[MS-PBEl] O8Ta3Zn2 [C2/m]: DOS within ~0.4 eV of E_F = 0.290 states/eV per atom
[r²SCAN] Mg3S5SeZn3 [P1], -2.4% uniaxial strain along [100]: average volume per atom = 21.4 Å3/atom
[r²SCAN] SrAgAs [P63/mmc]: K_0 = 55 GPa
[GGA-PBEsol] δ-NW [P-6m2]: average volume per atom = 10.1 Å3/atom; vs experiment: volume = 10.23 Å³/atom (diffraction)
[HSE12s] La3N2Sn [I4/mmm], at 3 GPa: theoretical bandgap = 0.00 eV
[LAK] MnO4Rb3 [I-42m]: highest spin moment of any atom = 1.730 μ_B
[MGGAC] FeNi2PdPt4 [Pm]: DOS within ~0.2 eV of E_F = 0.638 states/eV per atom, spin polarisation of the electronic states near the Fermi level = -39.79 %, highest spin moment of any atom = 3.386 μ_B
[GGA-PBEsol] Fe4Co4PtNi [Amm2], at 15 GPa (remark: doubtful): DOS within ~0.2 eV of E_F = 1.268 states/eV per atom, spin polarisation of the electronic states near the Fermi level = -3.00 %
[GGA-PBEsol] As3PY4 [Pm-3m]: VRH shear modulus G = 56.88 GPa, aggregate Young's modulus Y (VRH) = 139.5 GPa, single-crystal elastic constant C11 = 204.9 GPa, single-crystal elastic constant C12 = 24.75 GPa, single-crystal elastic constant C44 = 41.45 GPa, Voigt-Reuss-Hill Poisson ratio ν_VRH = 0.226
[rev-vdW-DF2] TaNb2WTe8 [P-6m2]: ΔE_f = -0.28 eV per atom
[GGA-PBEsol] InPPd2Zr2 [I-42d], +2.25% biaxial strain in the (100) plane: average volume per atom = 19.8 Å3/atom
[MACE-MPA-0 (machine-learned potential)] Ba2HgNPt [P4/mmm]: K_0 = 45 GPa
[SevenNet-0 (machine-learned potential)] gamma′-AlNi3: K_0 = 171 GPa; vs experiment: bulk modulus = 174 GPa
[HSE] Ir5Ta [C2/m], on the lattice of TaPt5: DOS within ~0.2 eV of E_F = 0.602 states/eV per atom
[B3LYP] Hg3Zn3Se4Te2 [P3m1], +3% biaxial strain in the (0001) plane, other dimensions held (remark: doubtful: the k-mesh, or the interpolation on it, may be too coarse): theoretical E_g^dir = 0.389 eV
[GGA-PBEsol] GePd2Si3Ti4 [Amm2]: average volume per atom = 14.7 Å3/atom